Calculated properties

| Formula | Space group | experimental value | Functional | Remark | Result |
|---|---|---|---|---|---|
| IrLi$_3$ | Fm-3m | - | HSE06 with spin-orbit coupling | - | bandgap calculated using HSE06 with SOC 0.15 eV |
| Ba$_2$H$_2$Te | I4/mmm | - | r2SCAN+rVV10 | - | mean refractive index change per unit pressure 20.46 10⁻³ per GPa; maximum stress-optic coefficient 12.61 per TPa; largest longitudinal-mode acousto-optic figure of merit 28.06 10⁻¹⁵ s³/kg; maximum n⁷p²/(ρv) for Brillouin scattering 439 10⁻⁹ m² s/kg |
| K$_2$SiO$_3$ | Cmcm | K2SiO3 (P21/c): volume 16.80 Å³/atom (diffraction) | r2SCAN | - | V/N 17 A^3/atom |
| CdBiO$_2$I | Cmcm | - | r2SCAN+D4 | without LO-TO splitting | top zone-centre optical mode 552 cm^-1 |
| WThB$_2$ | Pnma | - | r2SCAN | - | majority-minus-minority spin polarisation of the current 0.0 %; lowest Drude plasma frequency in any crystal direction 1.54 eV; largest principal value of the plasma frequency tensor 2.00 eV; resistivity–mean free path product 40.2 10⁻¹⁶ Ω m²; product of bulk resistivity and mean free path along the most favourable axis 33.0 10⁻¹⁶ Ω m²; resistivity × electron MFP, worst axis 49.3 10⁻¹⁶ Ω m² |
| Sn$_2$Na$_2$O$_3$ | R32 | - | r2SCAN | - | V/N 18 A^3/atom |
| PbO$_2$ | P-3m1 | PbO2 (P42/mnm): volume 13.88 Å³/atom (diffraction) | r2SCAN | - | V/N 15 A^3/atom |
| AlGaTeO$_6$ | P312 | - | r2SCAN | - | magnetic moment 0.0 Bohr magnetons per atom |